Computed values

At the r2SCAN meta-GGA level, marcasite-type RuP2 in Pnnm shows a volume per atom of 14.6 Å³/atom. Measurements on it find a volume of 14.42 Å³/atom (diffraction).
At the r2SCAN meta-GGA level, niobium oxide dibromide (NbOBr2) in C2 shows a volume per atom of 24.1 Å³/atom.
At the HSE06 hybrid DFT level, Pb2TeSe in R-3m shows a calculated electronic band gap of 0.94 eV. When PbSe0.5Te0.5 (alloy, Fm-3m) is measured, the band gap is 0.3 eV (300 K, optical gap).
At the r2SCAN meta-GGA level, YCuS2 in Pnma shows a magnetization M of 0.00 Bohr magnetons per atom.
At the an independent-particle absorption spectrum (r2SCAN+rVV10, shifted to HSE06's gap) level, Ba2HgAs2 in Ibam shows an independent-particle electronic dielectric constant of 10.53, a spread of the absorption onset energy E_onset between polarisations of 0.29 eV, a birefringence Δn at 1310 nm of 0.296, a n at 1310 nm of 3.43 and a calculated absorption onset relative to the band gap of 0.42 eV.
According to r2SCAN+rVV10, sodium peroxide (Na2O2) in P6/m has a volume per atom of 14.5 Å³/atom. As measured, Na2O2 (P-62m) has a volume of 12.48 Å³/atom (diffraction).
According to r2SCAN meta-GGA, Hg3Ga in Pm-3m has a volume per atom of 23.9 Å³/atom.
At the r2SCAN meta-GGA level, La2MgSi2Te2 in R3m shows a volume per atom of 26.5 Å³/atom.
At the HSE06 hybrid DFT level, MoSe2 in P63/mmc shows an assured m*_DOS,h (HSE06) of 0.80 m_0 and a mean intralayer hole effective mass with the HSE06 hybrid functional of 0.64 m_0.
At the r2SCAN+rVV10 level, Pb2OBr2 in Ibam shows a volume per atom of 27.5 Å³/atom.
According to HSE06 hybrid DFT, antifluorite sodium oxide has a calculated smallest direct band-gap energy Eg,dir of 3.54 eV.
According to DFT-LDA, Ba2CdIn in Fm-3m has a magnetization M of 0.00 Bohr magnetons per atom.